Calculated properties

## InScO₃ (Imma)
QSGW results
calculated direct band gap: 4.037 eV

## CdO (F-43m)
LAK results
calculated Eg: 0.2 eV
experimental value: CdO (Fm-3m): band gap = 0.8 eV

## Pt₂B (P6₃/mmc), strained +2.25% in shear between [0001] and [11-20]
r²SCAN results
density of states within about 0.2 eV of the Fermi energy: 0.542 states/eV per atom
E_strain: -0.647 meV/atom
shear stress: -0.457 GPa

## potassium hexafluoroniobate(V) (KNbF₆) (Fm-3m)
PBEsol results
frequency of the lowest Γ-point optical mode (negative values denote imaginary frequencies): 20.80 cm-1

## HfTi₂ (P-62m), in the unit cell of HfZr₂
HISS results
density of states within about 0.2 eV of the Fermi energy: 0.693 states/eV per atom

## Cu2ZnZrS2Te2 (Fmm2), at 4 GPa
PET-OMat-S (machine-learned potential) results
frequency of the lowest Γ-point optical mode (negative values denote imaginary frequencies): 61.41 cm-1

## Li₅PSe (P4/mmm)
PBEsol results
frequency of the lowest Γ-point optical mode (negative values denote imaginary frequencies): 125.4 cm-1
mean high-frequency relative permittivity: 6.149
long-wavelength index of refraction (isotropic average): 2.480
optical anisotropy Δn (ne − no): 0.006

## AsSe₃S₂F (P1)
HSE06+D3(BJ) results
remark: doubtful: the cell and its end members may not have kept one structure
enthalpy of mixing ΔH_mix from the P1 end members AsS₅F and AsSe₅F: 10.35 meV/atom

## Sc₂S (P4/nmm), -0.75% biaxial strain parallel to (100)
HSE06 results
density of states within about 0.2 eV of the Fermi energy: 0.545 states/eV per atom
E_strain: 1.032 meV/atom
mean in-plane stress (negative in compression): -0.999 GPa

## Ti₂RhPtPb₂ (P-6m2)
r²SCAN results
cell volume per atom: 18 Å3/atom

## PtAu₃ (C2/m)
MACE-MPA-0 (machine-learned potential) results
cell volume per atom: 17 Å3/atom

## HgZnCdSe₃ (Cc), uniaxial [010] strain of +2%, laterally clamped
Stillinger-Weber (force field) results
E_strain: 2.961 meV/atom
uniaxial stress (tension positive): 1.827 GPa